Benchmark for Ba-122 (BaFe2As2)

Volume
- calculated, SevenNet-l3i5 (machine-learned potential): 20.07 Å³/atom
- calculated, MACE-MPA-0 (machine-learned potential): 19.57 Å³/atom
- calculated, optB88-vdW: 20.42 Å³/atom
- calculated, RPBE: 21.53 Å³/atom
- calculated, CHGNet 0.3.0 (machine-learned potential): 20.12 Å³/atom
- calculated, MS2: 19.02 Å³/atom
- calculated, GGA-PBE: 20.18 Å³/atom
- calculated, PET-MAD-S 1.6 (machine-learned potential): 19.48 Å³/atom
- calculated, GGA-PBEsol: 18.85 Å³/atom
- calculated, PET-OMat-S (machine-learned potential): 20.13 Å³/atom
- calculated, PET-OMAD-S (machine-learned potential): 18.93 Å³/atom
- calculated, r2SCAN+rVV10: 19.19 Å³/atom
- experiment: 20.43 Å³/atom (293 K, diffraction)

Lattice constant c
- calculated, GGA-PBE: 12.7 Å
- calculated, GGA-PBEsol: 12.35 Å
- calculated, r2SCAN meta-GGA: 12.66 Å
- experiment: 13.017 Å (ThCr2Si2 type, 298 K)
- experiment: 13.022 Å (powder XRD)
- experiment: 13.014 Å (single crystal, single-crystal X-ray diffraction)
- experiment: 12.969 Å (tetragonal ThCr2Si2-type, 175 K, neutron powder diffraction)

Bulk modulus
- calculated, GGA-PBEsol: 76 GPa
- experiment: 65.7 GPa (tetragonal ThCr2Si2-type, 300 K, high-pressure synchrotron powder XRD)

Lattice constant a
- calculated, GGA-PBEsol: 3.909 Å
- calculated, r2SCAN meta-GGA: 3.924 Å
- calculated, GGA-PBE: 3.984 Å
- experiment: 3.96 Å (tetragonal, 298 K)
- experiment: 3.962 Å (ThCr2Si2 type, 298 K)
- experiment: 3.963 Å (powder XRD)
- experiment: 3.963 Å